First-principles data

ordered Al0.2Sc0.8N (R-3m), neutral V_Al, 40-atom cell, μi = μi(pure element) by r2SCAN+rVV10 (remark: doubtful: it includes the strain energy of another functional's geometry) → defect formation energy 8.57 eV
C11b Hf2Cu, (001) surface plane, 5.5 Å thick film by r2SCAN → density of states within about 0.2 eV of the Fermi energy 2.087 states/eV per atom
ordered In0.5Al1.25Ga0.25O3 (P1) by PBE → CBM effective mass 0.31 m_0
SnSb, thin film exposing the (001) face, approximately 9 Å thick by PBEsol → work function φ 4.28 eV
Rb2IrF6 (P-3m1) by PBE → unit cell dimension a 6.086 Å, cell parameter along the c axis 4.971 Å [lab value: a = 5.97, c = 4.79 Å (hexagonal, X-ray powder diffraction)]
InGaAl4N6 (Cm), C_N (site 1 of 6), on 1 of 24 sublattice sites by r2SCAN → theoretical widest gap in the density of states around EF 1.932 eV, theoretical energy of the lowest unoccupied state relative to the highest occupied state 0.793 eV
In2S3 (R-3c), (10-11) surface, 8.2 Å film by PBE → ⟨dNN⟩ 2.571 Å, vertical distance between the film's topmost and bottommost nuclei 6.000 Å, smallest interatomic separation 2.543 Å
ordered W0.5Mo0.5S1.5Se0.5 (Cm), freestanding sheet, 2 ML by vdW-DF-cx (remark: doubtful) → ionization energy 5.60 eV
B20 RuGe, (001) surface plane, 7.2 Å thick film by LDA (remark: doubtful: it includes the strain energy of another functional's geometry) → γ_surf 2.05 J m-2
CoAl2 (I4/mmm), (001) surface plane, 12.4 Å thick film by PBEsol → density of states within about 0.2 eV of the Fermi energy 0.786 states/eV per atom
TiNiSi2 (Pmn21), (100) surface, 7.6 Å film by PBEsol → density of states within about 0.2 eV of the Fermi energy 0.463 states/eV per atom
WReS3Te (P2_1/m), freestanding sheet, 2 ML by r2SCAN+rVV10 → ⟨dNN⟩ 2.434 Å, geometric thickness (center to center of the outermost atoms) 9.920 Å, average spacing between neighboring layers 6.308 Å
ThSiS (I4/mmm), neutral V_Si, supercell of 30 atoms by r2SCAN → mean outward relaxation of the nearest neighbours around the defect 0.064 Å, maximum host-atom displacement 0.162 Å
CdSnAs2 (R-3m), (11-20) surface, 6.0 Å film by LDA → density of states within about 0.2 eV of the Fermi energy 0.744 states/eV per atom
ordered ScAl0.5Ga0.5O3 (Cm) by B3LYP → theoretical Eg 6.07 eV
ZnSnSb2 (R3m) by LDA → ΔEf 0.10 eV/atom
ordered Hf0.75Zr0.25Se1.25Te0.75 (Pm) by PBE+D3(BJ) → unit cell dimension a 6.530 Å, unit cell dimension b 3.789 Å, cell parameter along the c axis 12.62 Å
CoAl6 (Immm), (010) surface plane, 3.8 Å thick film by PBE → ⟨dNN⟩ 2.482 Å, vertical distance between the film's topmost and bottommost nuclei 4.310 Å, smallest interatomic separation 2.365 Å
rock-salt TiN, (001) surface plane, 16.8 Å thick film by PBEsol → γ_surf 1.43 J m-2
ordered CdS0.8Se0.2 (Imm2) by MACE-MPA-0 (machine-learned potential) → atomic volume 27.0 Å³/atom
rock-salt NaBr, (110) surface plane, 10.5 Å thick film by HSE06 → electron affinity χ 1.95 eV [lab value: NaBr (Fm-3m): electron affinity 0.4 eV (experimental parameter quoted from the review by Poole et al.)]
NaScHgCd (P4mm) by PBE → density of states within about 0.4 eV of the Fermi energy 0.705 states/eV per atom
Ti2TaN3 (P-3m1), neutral N vacancy (site 3 of 3), 48-atom cell, from the pure elements by PBEsol → defect formation energy 2.04 eV
Zr4Co4BiSb3 (P-43m) by PET-OMat-S (machine-learned potential) → speed of sound (shear waves, polycrystal) 3.029 km s⁻¹, θD from elastic constants 373.1 K
Al2CS (R-3m), (11-20) surface plane, 4.8 Å thick film by PBE+D4 → work function φ 4.11 eV
Al3P2As (P3m1), (11-20) surface plane, 9.8 Å thick film by PBE+D3(BJ) → ionization energy 5.52 eV
alpha-TiNBr (Pmmn) by HSE06 → theoretical minimum vertical band gap 1.604 eV
HfGeSi2O8 (C2), neutral V_Si (site 1 of 2), supercell of 24 atoms by PBEsol → mean outward relaxation of the nearest neighbours around the defect 0.307 Å, maximum host-atom displacement 0.381 Å
bixbyite In2O3, neutral O_i, supercell of 40 atoms, under oxygen-rich conditions by AM05 (remark: doubtful: it includes the strain energy of another functional's geometry) → defect formation energy 1.56 eV
ThRu3B2 (P6/mmm) by r2SCAN → B0 242 GPa
ordered Ta0.5Nb0.5C (P-6m2) by PET-OMAD-S (machine-learned potential) → atomic volume 11.3 Å³/atom
wurtzite AlAs (P63mc), (11-20) surface, 8.0 Å film by r2SCAN+D3(BJ) (remark: doubtful: it includes the strain energy of another functional's geometry) → γ_surf 0.92 J m-2